{"formula": "SnPdS", "sg": "P2_13", "xc": "DFT-HSE06", "calculated bandgap [eV]": 0.34}
{"formula": "alpha-SrSiO3", "sg": "C2/c", "xc": "DFT-HSE06", "calculated bandgap [eV]": 6.42}
{"formula": "Al2BiS4", "sg": "P4/nnc", "xc": "r²SCANh", "calculated bandgap [eV]": 3.48}
{"formula": "PdSe2", "sg": "C2/c", "xc": "r²SCAN+rVV10", "calculated bandgap [eV]": 0.00, "measured": "PdSe2 (layered pentagonal, Pbca): band gap = 0.5 eV (optical transmission and reflection)"}
{"formula": "Bi2Pb2Te4Se", "sg": "P-3m1", "xc": "HSE06+D3", "calculated bandgap [eV]": 0.71}
{"formula": "Nb2Ni3Ga", "sg": "P63/mmc", "xc": "DFT-r2SCAN", "calculated bandgap [eV]": 0.00}
{"formula": "CdSbSe2Cl", "sg": "Pnma", "xc": "DFT-HSE06", "calculated bandgap [eV]": 2.06}
{"formula": "η-Zn3Ti3O", "xc": "DFT-r2SCAN", "calculated bandgap [eV]": 0.00}
{"formula": "TiTaCu", "sg": "P4/nmm", "xc": "DFT-r2SCAN", "calculated bandgap [eV]": 0.00}
{"formula": "InSnO3", "sg": "P-31m", "xc": "DFT-HSE06", "calculated bandgap [eV]": 2.38}
{"formula": "AuN5O14", "sg": "P2_1/c", "xc": "r²SCANh", "calculated bandgap [eV]": 3.35}
{"formula": "AlZnON", "sg": "P3m1", "xc": "DFT-HSE06", "calculated bandgap [eV]": 3.83}
{"formula": "Ir7Sc4Ge6", "sg": "Im-3m", "xc": "DFT-r2SCAN", "calculated bandgap [eV]": 0.00}
{"formula": "Sm2O2CN2", "sg": "P-3m1", "xc": "DFT-HSE06", "remark": "4f levels left out", "calculated bandgap [eV]": 5.05}
{"formula": "pyrochlore Bi2Sn2O7", "sg": "Fd-3m", "xc": "r²SCANh", "calculated bandgap [eV]": 3.81, "measured": "Bi2Sn2O7 (phase not stated): optical gap = 2.79 eV (powder, direct-transition Tauc plot, UV-vis diffuse reflectance)"}
{"formula": "K3DySb2O6", "sg": "P-3m1", "xc": "DFT-r2SCAN", "remark": "4f levels left out", "calculated bandgap [eV]": 3.18}